Computed values

Measurements on Au5Sn (R32) find a = 5.092, c = 14.333 Å (diffraction) and a density of 17.08 g/cm³ (ζ', hcp). We ran r2SCAN on ζ′-Au5Sn and found that its lattice constant a is 5.149 Å, its lattice constant c is 14.44 Å, its density is 16.58 g/cm³, its mean distance to the nearest neighbour is 2.933 Å, its shortest distance from Au to its first shell of neighbours is 2.927 Å and its longest distance from Au to its first shell of neighbours is 2.996 Å.
Experiment gives Al1 O4 P1 (phase not stated) an optical gap of 8.1 eV. We ran PBE+D4 on Al1 O4 P1 [P2_1, #4] and found that its calculated band gap is 5.44 eV.
When tantalum rhenium telluride (TaReTe4) [P-6m2, #187] is calculated with rev-vdW-DF2, the formation energy is -0.07 eV per atom.
When C1 Cr1 Te1 [Pmn2_1, #31] ((010) biaxial strain, ε = -2%) is calculated with PBE, the longest distance from C to its first shell of neighbours is 2.169 Å and the strain normal to the (010) plane is 2.282 %.
When tantalum vanadium ruthenium boride (Ta2VRu3B3) [Pmma, #51] is calculated with PBE, the magnetic moment is 0.01 μB per atom.
When Co1 Ge1 Ni1 Si1 [Pm, #6] ((001) biaxial strain, ε = +1%) is calculated with PET-OMat-S (machine-learned potential), the volume is 12.8 Å³ per atom.
We ran r2SCAN+rVV10 on sodium silver selenide (NaAgSe) [P4/nmm, #129] and found that its elastic Debye temperature is 230.3 K.
We ran SevenNet-0 (machine-learned potential) on Cs2 Ga2 O3 S1 [R-3m, #166] (remark: without LO-TO splitting) and found that its highest zone-center phonon is 819 cm⁻¹.
When a 2D sheet of B1 N1 O2 is calculated with PBEsol, the lattice constant a is 2.334 Å, the lattice constant b is 2.750 Å, the mean distance to the nearest neighbour is 1.434 Å, the height between the outermost atoms is 2.620 Å, the shortest distance from O to its first shell of neighbours is 1.370 Å and the longest distance from O to its first shell of neighbours is 1.497 Å.
We ran PBE on half-Heusler MgCuSb [F-43m, #216] ((001) biaxial strain, ε = -1.5%) and found that its density of states within about 0.2 eV of the Fermi level is 0.148 states/eV per atom, its energy relative to the unstrained cell is 3.455 meV/atom and its mean in-plane stress, positive in tension is -1.699 GPa.
When Ba1 F1 Li1 Te1 [P4/nmm, #129] ((110) biaxial strain, ε = -0.8%) is calculated with r2SCAN, the energy relative to the unstrained cell is 0.804 meV/atom and the mean in-plane stress, positive in tension is -0.514 GPa.
Experiment gives Sc2O3 (Ia-3) a volume of 11.92 Å³/atom (diffraction). We ran rigid-ion Morse (force field) on Sc2O3 [P-3m1] and found that its volume is 11.7 Å³ per atom.